DFT results

- Cd3SeTe2(1 0 0) (No. 119), 4.5 Å film: GGA-PBEsol CBM depth below vacuum 3.63 eV
- rock-salt SnSe(0 0 1) (No. 225), 15.0 Å film: SCAN CBM depth below vacuum 3.82 eV [expt.: SnSe (orthorhombic (GeS-type, Pnma)): electron affinity 4.03 eV ((100) face, photoemission plus optical absorption)]